Simulation summary

Within PBEsol, CuIr2Ta (I4/mmm) is found to have a lowest zone-center optical phonon frequency (negative if imaginary) of 136.8 cm⁻¹.

Within r2SCAN, silver tantalate (AgTaO3) (Pm-3m) (remark: doubtful: two programs disagree under PBEsol) is found to have a lowest zone-center optical phonon frequency (negative if imaginary) of 18.20 cm⁻¹.

Cd2Ir3Zr2 (R-3m) (ε_[1-100] = +1.2%, uniaxial) was studied in PBEsol, where its lowest zone-center optical phonon frequency (negative if imaginary) equals 68.80 cm⁻¹.

Within EAM (force field), Pd3Pt2 (I4/mmm) (+0.5% biaxial strain parallel to (110)) is found to have a lowest zone-center optical phonon frequency (negative if imaginary) of 62.84 cm⁻¹.

Ba2Zn (Amm2) was studied in PET-OMat-S (machine-learned potential) (remark: doubtful: it relaxed to a cell whose proportions differ from the given one's by over 8%), where its lowest zone-center optical phonon frequency (negative if imaginary) equals 48.04 cm⁻¹.

Within r2SCAN, double perovskite La2LiNbO6 is found to have a lowest zone-center optical phonon frequency (negative if imaginary) of 69.44 cm⁻¹, an ε_∞ (isotropic average) of 4.588 and a direction-averaged n(0) of 2.142.

In2Al3As3P2 (Imm2) was studied in PET-OMat-S (machine-learned potential), where its lowest zone-center optical phonon frequency (negative if imaginary) equals 54.56 cm⁻¹, its isotropic average of the lattice thermal conductivity tensor at 300 K equals 17.41 W m-1 K-1 and its average κ_L at 300 K (isotopically pure) equals 17.43 W m-1 K-1.

AuBrRb2 (Cmcm) (fixed Rb2AuCl cell) was studied in WC, where its lowest zone-center optical phonon frequency (negative if imaginary) equals 18.67 cm⁻¹.

CaPbSr2Te4 (P2/m) (ε_[001] = +1%, uniaxial) was studied in HSE06, where its lowest zone-center optical phonon frequency (negative if imaginary) equals 41.11 cm⁻¹.

Within PBEsol, 8H-silicon carbide (P6_3mc) is found to have a lowest zone-center optical phonon frequency (negative if imaginary) of 109.3 cm⁻¹, an ε_∞ (isotropic average) of 7.161, a direction-averaged n(0) of 2.676 and a birefringence (n_e − n_o) of 0.039. Experimentally, SiC (8-layer polytype, P63mc) has a size of the birefringence of 0.0377 (doped, at 584 nm, interference fringes in a prism). Experimentally, SiC (F-43m) has an electronic permittivity of 6.52. Experimentally, SiC (phase not stated) has a refractive index of 2.65 (visible).

Within PBEsol, Au2LaSb2Sr (P-3m1) is found to have a lowest zone-center optical phonon frequency (negative if imaginary) of 46.14 cm⁻¹, a phonon-limited basal-plane resistivity at 300 K of 72.10 μΩ-cm, a ρ_ph(300 K) along c of 344.2 μΩ-cm, an electron-phonon coupling parameter of 0.584 and an electron mean free path at 300 K of 3.618 nm.

Al2CuMo (Pmmm) was studied in HSE06, where its lowest zone-center optical phonon frequency (negative if imaginary) equals 106.0 cm⁻¹.

CdPb3S2Se2 (R3m) was studied in LDA, where its lowest zone-center optical phonon frequency (negative if imaginary) equals 42.79 cm⁻¹.

TaVSi2Sb2 (P4mm) was studied in HSE06, where its lowest zone-center optical phonon frequency (negative if imaginary) equals 116.4 cm⁻¹.

BiMgRb (P4/nmm) (-0.75% biaxial strain parallel to (110)) was studied in PBEsol, where its lowest zone-center optical phonon frequency (negative if imaginary) equals 52.23 cm⁻¹.

Within HSE06, ScHgZnAl (F-43m) (on the lattice of ScAgZnAl) is found to have a lowest zone-center optical phonon frequency (negative if imaginary) of 121.0 cm⁻¹.

Within HSE06, antiperovskite Ca3SnO (Pm-3m) (-0.75% biaxial strain in the (111) plane) is found to have a lowest zone-center optical phonon frequency (negative if imaginary) of 112.5 cm⁻¹.

LiNaSO4 (I-4) was studied in PBEsol, where its lowest zone-center optical phonon frequency (negative if imaginary) equals 104.8 cm⁻¹, its ε_∞ (isotropic average) equals 2.138, its direction-averaged n(0) equals 1.462 and its birefringence (n_e − n_o) equals 0.004. In experiments on LiNaSO4 (trigonal 3m, P31c), the refractive index is 1.49 (in the basal plane).

O5Pr2S2Zr2 (I4/mmm) was studied in MACE-MPA-0 (machine-learned potential), where its lowest zone-center optical phonon frequency (negative if imaginary) equals 47.40 cm⁻¹.

Within PET-MAD-S 1.6 (machine-learned potential), AlCuHg2S4 (I-4) is found to have a lowest zone-center optical phonon frequency (negative if imaginary) of 34.35 cm⁻¹, an isotropic average of the lattice thermal conductivity tensor at 300 K of 0.607 W m-1 K-1, an in-plane (⊥ c) lattice thermal conductivity at 300 K of 0.633 W m-1 K-1, a c-axis κ_lat at 300 K of 0.555 W m-1 K-1 and an average κ_L at 300 K (isotopically pure) of 0.608 W m-1 K-1.

AlIn3S6 (R3) was studied in MACE-MPA-0 (machine-learned potential), where its lowest zone-center optical phonon frequency (negative if imaginary) equals 64.54 cm⁻¹.

Al2GaIn3Sb6 (P31m) was studied in SevenNet-0 (machine-learned potential), where its lowest zone-center optical phonon frequency (negative if imaginary) equals 43.49 cm⁻¹.

Within SevenNet-l3i5 (machine-learned potential), Lu3NbO7 (Cmcm) is found to have a lowest zone-center optical phonon frequency (negative if imaginary) of -92.00 cm⁻¹.

Pb4ZnS4Te (Imm2) was studied in LDA, where its lowest zone-center optical phonon frequency (negative if imaginary) equals -53.96 cm⁻¹.

Within PET-OMat-S (machine-learned potential), CHfLa (Pmmn) is found to have a lowest zone-center optical phonon frequency (negative if imaginary) of 82.52 cm⁻¹.

HgBe4S5 (I-4m2) (-3% uniaxial strain along [110], other dimensions held) was studied in r2SCAN, where its lowest zone-center optical phonon frequency (negative if imaginary) equals 21.09 cm⁻¹, its ε_∞ (isotropic average) equals 5.715 and its direction-averaged n(0) equals 2.391.

Within HSE06, Ge3Si11 (R3m) (ε = +2.4% along [1-100], all other strain components zero) is found to have a lowest zone-center optical phonon frequency (negative if imaginary) of 56.17 cm⁻¹.

Within GAM, KNaSe (P4/nmm) is found to have a lowest zone-center optical phonon frequency (negative if imaginary) of 67.15 cm⁻¹, an ε_∞ (isotropic average) of 3.812, a direction-averaged n(0) of 1.952 and a birefringence (n_e − n_o) of -0.012.

Within HSE06, OsSc2Zn3 (P4/mmm) (fixed Mg3Sc2Os cell) is found to have a lowest zone-center optical phonon frequency (negative if imaginary) of 25.98 cm⁻¹.

CsNa2NbO4 (I-42m) (-3% biaxial strain parallel to (001)) was studied in vdW-DF3-opt2, where its lowest zone-center optical phonon frequency (negative if imaginary) equals 89.84 cm⁻¹.

Within PET-OMat-S (machine-learned potential), Ta4CuNiAl4 (Amm2) is found to have a lowest zone-center optical phonon frequency (negative if imaginary) of 81.69 cm⁻¹.

AgCs4I3 (Cmmm) was studied in PBEsol, where its lowest zone-center optical phonon frequency (negative if imaginary) equals 17.97 cm⁻¹, its ε_∞ (isotropic average) equals 3.229 and its direction-averaged n(0) equals 1.797.